crystal & space group & system & method & remark & result & experimental value \\
\hline
CuScTe2 & R-3m & - & PET-OMAD-S (machine-learned potential) & - & lowest optical-branch frequency at the BZ center (negative for an imaginary mode) 15.75 cm^-1 & - \\
BiTiO3 & P4mm & - & rev-vdW-DF2 & - & mass density 7.834 g/cc; mean distance to the closest neighbouring atom 2.013 Å; a-axis length 3.950 Å; unit-cell edge length c 4.141 Å; average nearest-neighbor distance at the 6-coordinate Ti site 2.039 Å & - \\
BaPbZr2O6 & Pmm2 & under biaxial strain of +1.5% in the (100) plane & DFT-r2SCAN & doubtful & directionally averaged hole effective mass (harmonic mean) 1.596 m_e & - \\
Ag2Ni2O3 & P212121 & - & PBE+U & - & largest atomic spin magnetic moment 1.770 Bohr magnetons & - \\
NaGaSe2 & - & sheet & DFT (LDA) & - & density of electronic states g(E) within roughly 0.2 eV on either side of the Fermi level 1.244 states/eV per atom & - \\
KLiTa2Se6 & R3 & - & PBE0@PBE & - & calculated bandgap 1.33 eV & - \\
zinc-blende aluminium nitride & - & under biaxial strain of -1% in the (111) plane & DFT-PBEsol & without LO-TO splitting & highest phonon wavenumber at q = 0 (without LO–TO splitting) 670 cm^-1 & AlN (F-43m): highest zone-centre phonon = 646 cm⁻¹ (film, infrared spectroscopic ellipsometry) \\
Ga2Al3P3As2 & Cm & under biaxial strain of -4.5% in the (100) plane & DFT-PBE & - & average electron effective mass 0.35 m_e & - \\
GeSiO4 & C2 & - & PBE0 & - & calculated minimum vertical band gap 6.693 eV & - \\
magnesium metasilicate & R3c & +3% [0001] uniaxial strain & DFT-PBE & - & lowest optical-branch frequency at the BZ center (negative for an imaginary mode) 273.4 cm^-1; average high-frequency dielectric constant 3.402; n_avg (long-wavelength limit, mean over directions) 1.845; birefringence (n_e − n_o) 0.032 & unstrained MgSiO3 (enstatite (orthorhombic), Pbca): size of the birefringence = 0.009; unstrained MgSiO3 (Pbca): electronic permittivity = 2.76 (along a, 60 K, polarised infrared reflectance); unstrained MgSiO3 (clinoenstatite): refractive index = 1.66 (at 589 nm, single listed index) \\
MgAl2SiO6 & P-3m1 & - & DFT-r2SCAN & - & directionally averaged hole effective mass (harmonic mean) 1.313 m_e & - \\
Ti2NbMoS8 & C2/m & +1% biaxial strain in the (100) plane & DFT-PBEsol & - & mean atomic volume 18.3 Å³/atom & - \\
Ag3NbS4 & P-43m & - & HSE03 & - & calculated minimum vertical band gap 2.673 eV & - \\
Ti2GeO & Cmmm & - & DFT-PBEsol & - & density of electronic states g(E) within roughly 0.2 eV on either side of the Fermi level 0.365 states/eV per atom; Fermi velocity averaged over the Fermi surface 3.597 10⁵ m/s & - \\
monoclinic silver monoxide & - & +1.6% (001) biaxial strain, out-of-plane dimension fixed & DFT-PBE & - & elastic strain energy 2.247 meV per atom; mean in-plane stress (negative in compression) 1.834 GPa & - \\
Ra2SrP2O8 & R-3m & - & DFT-PBEsol & - & E_form -2.94 eV atom⁻¹ & - \\
Ge2Si5C5 & P3m1 & - & rev-vdW-DF2 & - & E_form 0.82 eV atom⁻¹ & - \\
Ca3H2I4 & I4/mmm & at 3 GPa & DFT-r2SCAN & - & ΔV/V -13.76 % & - \\
zinc telluride & P6222 & - & Stillinger-Weber (force field) & doubtful: it relaxed to a cell whose proportions differ from the given one's by over 8% & lowest optical-branch frequency at the BZ center (negative for an imaginary mode) 58.44 cm^-1 & - \\
14H-SiC & P3m1 & +0.8% biaxial strain in the (0001) plane & Tersoff (force field) & - & elastic strain energy 2.409 meV per atom; mean in-plane stress (negative in compression) 4.702 GPa & - \\
Zr5CrSb2 & I4/mcm & - & DFT-PBE & - & magnetic moment per atom 0.00 μB/atom & - \\
TaNbO5 & I4mm & - & DFT-PBEsol & - & mean atomic volume 18.8 Å³/atom & - \\
FeGa2Te4 & P-42m & - & DFT-PBE & not the ground state; doubtful: it includes the strain energy of another functional's geometry & E_form -0.16 eV atom⁻¹ & - \\
ordered W0.5Mo0.5Se2 & - & sheet, uniaxial ΔL/L_0 = +0.75% along the in-plane direction orthogonal to a shortest lattice vector & DFT-PBE & - & elastic strain energy 0.520 meV per atom; uniaxial membrane stress (negative in compression) 0.800 N/m & - \\
Mo2SSe3 & - & sheet, +3.2% uniaxial strain along a shortest lattice vector, other dimensions held & GFN1-xTB (tight binding) & - & elastic strain energy 7.568 meV per atom; uniaxial membrane stress (negative in compression) 2.262 N/m & - \\
tungsten disulphide & - & sheet & DFT-PBE & - & mean distance to the closest neighbouring atom 2.420 Å; thickness t measured between outermost atomic centres 3.143 Å; a-axis length 3.187 Å; average nearest-neighbor distance at the 3-coordinate S site 2.420 Å & - \\
YF3 & Pnma & +4.5% biaxial strain in the (001) plane & DFT-PBE & - & mean atomic volume 12.7 Å³/atom & unstrained YF3 (Pnma): volume = 11.96 Å³/atom (diffraction) \\
LaNbO4 & P-4m2 & - & MACE-MPA-0 (machine-learned potential) & - & mean atomic volume 12.8 Å³/atom & LaNbO4 (C2/c): volume = 13.95 Å³/atom (diffraction) \\
Si2GeO6 & C222 & 20 GPa & DFT (LDA) & - & average electron effective mass 0.53 m_e & - \\
NbSiC2 & P3m1 & - & PET-MAD-S 1.6 (machine-learned potential) & - & lowest optical-branch frequency at the BZ center (negative for an imaginary mode) 107.5 cm^-1 & - \\
SbB7N8 & P-6m2 & in the AlB7N8 lattice & DFT-PBE & - & density of electronic states g(E) within roughly 0.4 eV on either side of the Fermi level 0.059 states/eV per atom & - \\
antimony(III) selenide & Pnma & -1.5% [010] uniaxial strain & PBE+D3(BJ) & - & mean atomic volume 26.2 Å³/atom & unstrained Sb2Se3 (Pnma): volume = 26.92 Å³/atom (diffraction) \\